{"formula": "galena (lead sulfide)", "xc": "PET-MAD-S 1.6 (machine-learned potential)", "volume [A^3/atom]": 26.8, "expt.": "volume 25.91 Å³/atom (150 K, diffraction)"}
{"formula": "Ag-Cu compound AgCu", "sg": "#166", "xc": "DFT-PBEsol", "volume [A^3/atom]": 14.2}